DFT results

| formula | space group | system | expt. | method | remark | result |
|---|---|---|---|---|---|---|
| Sc2Ga3N5 | Imm2 | on the lattice of Sc2Al3N5 | - | LDA | - | calculated direct band gap 2.581 eV |
| CCsFO$_3$Pb | #187 | +1.5% (0001) biaxial strain | - | HSE | - | calculated direct band gap 5.151 eV; E$_{strained}$ − E$_{unstrained}$ 2.177 meV per atom; mean biaxial stress (tension positive) 1.236 GPa |
| F$_3$NO$_4$Sn$_3$ | #146 | - | - | r²SCAN | doubtful: two programs disagree under PBEsol | calculated direct band gap 1.990 eV |
| LuN$_2$OTa | #46 | in the LaTaN$_2$O lattice | - | HSE | - | calculated direct band gap 2.720 eV |
| Al$_2$MgO$_4$ spinel | - | -4.5% [111] uniaxial strain | - | HSEsol | - | calculated direct band gap 7.019 eV |
| InAl2PAs2 | Imm2 | at 2 GPa | - | DSH | - | calculated direct band gap 2.618 eV |
| Cs$_4$H$_4$PdPt | #65 | - | - | SCAN0 | - | calculated direct band gap 2.754 eV |
| Ga3AlN4 | P3m1 | -1.2% biaxial strain in the (0001) plane | Ga3AlN4 (alloy, P63mc): band gap = 3.95 eV (film, 106 nm, 300 K, spectroscopic ellipsometry) | HSE | - | calculated direct band gap 3.702 eV |